We ran HSE06 hybrid DFT on CoMg2Sn [P63/mmc, no. 194] (+0.5% isotropic strain within the (0001) plane) and found that its mean density of states in a window of roughly ±0.2 eV centred on E_F is 0.345 states/eV per atom.
We ran rVV10+SOC on AsCaRu [P4/nmm, no. 129] (same cell size and shape as BaRuAs) and found that its mean density of states in a window of roughly ±0.2 eV centred on E_F is 0.674 states/eV per atom.
When B2 GaRu is calculated with SCAN, the mean density of states in a window of roughly ±0.2 eV centred on E_F is 0.814 states/eV per atom and the mean Fermi velocity ⟨v_F⟩ is 5.241 10⁵ m/s.
We ran TPSS on CuNiRu [Imm2, no. 44] and found that its mean density of states in a window of roughly ±0.2 eV centred on E_F is 1.470 states/eV per atom and its mean Fermi velocity ⟨v_F⟩ is 2.058 10⁵ m/s.
We ran vdW-DF2 on Ag4Ga3Sr2Zn [P-4m2, no. 115] and found that its mean density of states in a window of roughly ±0.2 eV centred on E_F is 0.537 states/eV per atom.
We ran r2SCAN+rVV10 on S4Se2VZr2 [P3m1, no. 156] (pressurized to 6 GPa) and found that its mean density of states in a window of roughly ±0.2 eV centred on E_F is 0.277 states/eV per atom, its spin polarization near E_F is 2.24 % and its largest local magnetic moment (spin contribution) is 1.128 Bohr magnetons.
When cubic LaTiO3 [Pm-3m] is calculated with DFT (PBEsol), the mean density of states in a window of roughly ±0.2 eV centred on E_F is 0.385 states/eV per atom.
When rutile tantalum dioxide is calculated with HSE06 hybrid DFT, the mean density of states in a window of roughly ±0.2 eV centred on E_F is 0.255 states/eV per atom.
We ran optPBE-vdW on chrome carbide [Cmcm, no. 63] and found that its mean density of states in a window of roughly ±0.2 eV centred on E_F is 0.718 states/eV per atom.
When BaSiZn2 [Pmmn, no. 59] is calculated with BEEF-vdW, the mean density of states in a window of roughly ±0.2 eV centred on E_F is 0.405 states/eV per atom and the ΔE (vs. R3m phase) is -9.41 meV/atom.
We ran DFT (PBEsol) on CoRuSc4 [P4/mmm, no. 123] (+1% isotropic strain within the (001) plane) and found that its mean density of states in a window of roughly ±0.2 eV centred on E_F is 0.732 states/eV per atom, its spin polarization near E_F is -2.41 %, its largest local magnetic moment (spin contribution) is 0.701 Bohr magnetons, its strain energy is 2.065 meV/atom and its mean in-plane stress σ_∥ (positive = tensile) is 1.681 GPa.
When BaNi3Si [P4/nmm, no. 129] is calculated with PBEsol+SOC, the mean density of states in a window of roughly ±0.2 eV centred on E_F is 0.828 states/eV per atom.
We ran DFT (PBEsol) on HfTa4C3N [Cm] (+1% uniaxial strain along [100]) and found that its mean density of states in a window of roughly ±0.2 eV centred on E_F is 0.426 states/eV per atom, its strain energy is 1.421 meV/atom and its uniaxial normal stress (compression negative) is 3.828 GPa.
We ran r2SCAN meta-GGA on rhombohedral lanthanum orthoferrite (-1% uniaxial deformation along [11-20]) and found that its mean density of states in a window of roughly ±0.2 eV centred on E_F is 0.188 states/eV per atom, its spin polarization near E_F is -17.41 %, its largest local magnetic moment (spin contribution) is 3.903 Bohr magnetons, its strain energy is 0.835 meV/atom and its uniaxial normal stress (compression negative) is -2.023 GPa. Experiment gives unstrained LaFeO3 (Pnma) an ordered moment of 4.65 μB (for Fe, 43 K, neutron powder diffraction).
We ran r2SCAN meta-GGA on tetragonal CuO2Sr and found that its mean density of states in a window of roughly ±0.2 eV centred on E_F is 0.174 states/eV per atom and its mean Fermi velocity ⟨v_F⟩ is 6.910 10⁵ m/s.
When Ge2Pt2Y [P4/nmm, no. 129] is calculated with r2SCAN meta-GGA, the mean density of states in a window of roughly ±0.2 eV centred on E_F is 0.521 states/eV per atom.
We ran HSE06 hybrid DFT on Mo5N3W [P3m1, no. 156] and found that its mean density of states in a window of roughly ±0.2 eV centred on E_F is 0.385 states/eV per atom.
We ran rev-vdW-DF2 on AlCoCuNi [P4mm, no. 99] and found that its mean density of states in a window of roughly ±0.2 eV centred on E_F is 0.901 states/eV per atom, its mean Fermi velocity ⟨v_F⟩ is 2.416 10⁵ m/s, its spin polarization near E_F is -52.79 % and its largest local magnetic moment (spin contribution) is 1.443 Bohr magnetons.
We ran PBEsol+SOC on CaFe3O4 [Pm-3m, no. 221] (two-up, one-down spin sequence) and found that its mean density of states in a window of roughly ±0.2 eV centred on E_F is 1.275 states/eV per atom, its largest local magnetic moment (spin contribution) is 3.545 Bohr magnetons, its magnitude of the largest atomic orbital magnetic moment is 0.158 Bohr magnetons and its ΔE vs. the FM-start solution is 165.6 meV per Fe atom.
When BNZr2 [Cmcm, no. 63] is calculated with r2SCAN meta-GGA, the mean density of states in a window of roughly ±0.2 eV centred on E_F is 0.279 states/eV per atom, the polycrystalline shear modulus in the Voigt-Reuss-Hill approximation is 128.7 GPa, the Hill Young's modulus E_H is 320.6 GPa, the Poisson's ratio ν_H in the Hill approximation is 0.246, the polycrystalline longitudinal sound velocity is 7.560 km/s and the polycrystalline transverse sound velocity is 4.389 km/s.
We ran v2-sregTM on Cr2HfN2V [Amm2, no. 38] (same cell size and shape as HfVMo2N2) (remark: doubtful) and found that its mean density of states in a window of roughly ±0.2 eV centred on E_F is 0.806 states/eV per atom, its spin polarization near E_F is 11.48 % and its largest local magnetic moment (spin contribution) is 1.880 Bohr magnetons.
When OPtTi3 [Pm-3m, no. 221] is calculated with MS-B86bl, the mean density of states in a window of roughly ±0.2 eV centred on E_F is 0.701 states/eV per atom, the spin polarization near E_F is 44.67 % and the largest local magnetic moment (spin contribution) is 0.310 Bohr magnetons.
When Au2CaGa2Sr [P-3m1, no. 164] (-1% uniaxial deformation along [0001]) is calculated with r2SCAN meta-GGA (remark: doubtful: the k-mesh, or the interpolation on it, may be too coarse), the mean density of states in a window of roughly ±0.2 eV centred on E_F is 0.526 states/eV per atom.
When Pd2Sn [P63/mmc, no. 194] is calculated with r2SCAN meta-GGA, the mean density of states in a window of roughly ±0.2 eV centred on E_F is 0.400 states/eV per atom.